Be in P6_3/mmc, 12 GPa
functional: RPBE
near-Fermi-level density of states (DOS, window half-width ≈ 0.2 eV): 0.046 states/eV per atom

Si3CGe2 in P3m1, 2 GPa
functional: TPSS
near-Fermi-level density of states (DOS, window half-width ≈ 0.2 eV): 0.139 states/eV per atom

CoPtNi in Imm2, biaxial ε∥ = +2%, (001) plane
functional: MACE-MPA-0 (machine-learned potential)
volume per atom: 13.1 Å³/atom

alpha-Ti in P63/mmc
functional: GFN1-xTB (tight binding)
volume per atom: 18.2 Å³/atom
experimental value: volume 17.64 Å³/atom (diffraction)

PbSi2 in P3m1
functional: revPBE
remark: doubtful: it includes the strain energy of another functional's geometry
heat of formation: 0.27 eV per atom

Sr2HfSnO6 in I4/m
functional: LDA
remark: doubtful
hole effective mass (harmonic mean over directions): 1.928 m₀

CsLiMoO4 in Cm
functional: HSE06@PBE
theoretical min. direct gap: 5.772 eV
experimental value: CsLiMoO4 (F-43m): optical gap 4.2 eV (single crystal, optical absorption edge)

BaSr2O3 in P-3m1
functional: AM05
remark: doubtful
hole effective mass (harmonic mean over directions): 1.134 m₀

GeSi7 in R3m, biaxial ε∥ = -1.5%, (0001) plane
functional: LDA
theoretical energy gap: 0.27 eV

HfZrN2 in P4/nmm, in the unit cell of HfTiN2
functional: TPSS
near-Fermi-level density of states (DOS, window half-width ≈ 0.2 eV): 0.276 states/eV per atom

BaFe2PbO6 in P4/mmm
functional: PBE
remark: doubtful
near-Fermi-level density of states (DOS, window half-width ≈ 0.2 eV): 0.227 states/eV per atom
electron spin polarization in an energy window around EF: -15.74 %

GeSe2, freestanding sheet
functional: r2SCAN
CBM depth below vacuum: 5.72 eV

TiGeO4 in P-42_1m, in the unit cell of HfGeO4
functional: PBEsol
lowest Γ-point phonon frequency excluding acoustic modes (imaginary reported as negative): -147.8 cm^-1

θ-Al2O3 in C2/m, +3.38% shear deformation between [001] and [010]
functional: rigid-ion Morse (force field)
remark: without LO-TO splitting
maximum zone-center phonon frequency (no LO-TO splitting): 934 cm^-1
experimental value: unstrained Al2O3 (corundum, R-3c): highest zone-centre phonon 751 cm⁻¹ (ceramic, Raman backscattering)

CsPbIBr2 in P4/mmm
functional: SevenNet-l3i5 (machine-learned potential)
remark: without LO-TO splitting
maximum zone-center phonon frequency (no LO-TO splitting): 71 cm^-1

2H-SiC
functional: non-SCC DFTB (tight binding)
bulk modulus B: 195 GPa
experimental value: SiC (zinc blende (3C, beta), F-43m): bulk modulus 225 GPa (quoted earlier experiment)

SiO2 in P6322
functional: PBE
average high-frequency dielectric constant: 2.157
experimental value: SiO2 (amorphous): electronic permittivity 2.13 (293 K, square of refractive index)

NaYPd10 in P6/mmm, ε_[0001] = +0.8%, uniaxial
functional: PBE
near-Fermi-level density of states (DOS, window half-width ≈ 0.4 eV): 0.818 states/eV per atom

Nb3V2N5 in Amm2, biaxial ε∥ = -1%, (100) plane
functional: PBEsol
near-Fermi-level density of states (DOS, window half-width ≈ 0.2 eV): 0.138 states/eV per atom
strain energy Es: 5.013 meV atom⁻¹
average in-plane stress (tensile positive): -8.099 GPa

LuYSc2O6 in R32
functional: PBEsol
remark: doubtful: it includes the strain energy of another functional's geometry
heat of formation: -3.50 eV per atom

Ga2Al2N3P in P3m1
functional: SCAN
near-Fermi-level density of states (DOS, window half-width ≈ 0.2 eV): 0.047 states/eV per atom

Pb2AlNbO6 in P4/mmm
functional: SevenNet-0 (machine-learned potential)
remark: without LO-TO splitting
maximum zone-center phonon frequency (no LO-TO splitting): 658 cm^-1

SnGeSe2, freestanding sheet
functional: PBE
lowest Γ-point phonon frequency excluding acoustic modes (imaginary reported as negative): 58.03 cm^-1

MnBC in P-6m2
functional: PBE
cell parameter a: 2.774 Å
lattice constant c: 3.704 Å
ρ: 5.229 g/cm^3
mean nearest-neighbour distance: 1.884 Å

WHfS3Se, freestanding sheet
functional: PBE
remark: doubtful
workfunction: 5.99 eV

In2GaAlSb4 in P-4m2
functional: r2SCAN
average electron effective mass: 0.03 m₀

Zr3Si3N8 in R3
functional: revTPSS
average electron effective mass: 0.97 m₀

FePtNi2 in P2/m
functional: PBEsol
ρ: 12.74 g/cm^3
mean nearest-neighbour distance: 2.553 Å
cell parameter a: 4.393 Å
b lattice parameter: 2.612 Å
lattice constant c: 4.436 Å
conventional unit cell angle β: 109.3 deg

GeBi2In2Te7 in P-3m1
functional: LDA
volume per atom: 30.4 Å³/atom

cubic BaZrO3 in Pm-3m, started as Amm2
functional: r2SCAN
remark: without LO-TO splitting
maximum zone-center phonon frequency (no LO-TO splitting): 495 cm^-1
experimental value: highest zone-centre phonon 516 cm⁻¹ (cubic perovskite, single crystal, infrared reflectivity with Kramers-Kronig analysis)

Mg2ZnO3 in P6_3mc
functional: r2SCAN
heat of formation: -2.51 eV per atom

PdNiPb in P4/nmm, on the lattice of PdNiGe
functional: PBEsol
bulk resistivity × MFP, c direction: 27.51 10⁻¹⁶ Ω m²